Calculated properties

CaSc2Te4 (P2/m) / r2SCAN / formation energy: -1.57 eV per atom
thortveitite-type indium disilicate / r²SCAN+rVV10 / formation energy: -2.56 eV per atom
monoclinic SnC2O4 (tin(II) oxalate) (C2/c) / r²SCAN+rVV10 / formation energy: -1.26 eV per atom
cubic Ti3WC4 (Pm-3m) / r2SCAN / formation energy: -0.78 eV per atom
orthorhombic NaBaSi (Cmcm) / r²SCAN+rVV10 / formation energy: -0.34 eV per atom
monoclinic FeCo4Al (C2/m) / r²SCAN+rVV10 / formation energy: -0.20 eV per atom
rhombohedral Ba3Y4O9 (R32) / r²SCAN0 / formation energy: -3.49 eV per atom
pseudobrookite-type magnesium dititanate / HSE06+D3 / formation energy: -3.16 eV per atom [measured: formation enthalpy -2508 kJ/mol (powder, 298 K, quoted from thermochemical tables)]
hexagonal ScCu3Al2 (P63/mmc) / r2SCAN / formation energy: -0.37 eV per atom
brookite TiO2 (Pbca) / HSE06+D3 / formation energy: -3.19 eV per atom [measured: formation enthalpy -941.8 kJ/mol (brookite, 298 K)]
CdV2O6 (C2/m) / HSE06 / formation energy: -2.17 eV per atom
cubic Ba2ZnUO6 (Fm-3m) / r²SCAN+U / formation energy: -3.02 eV per atom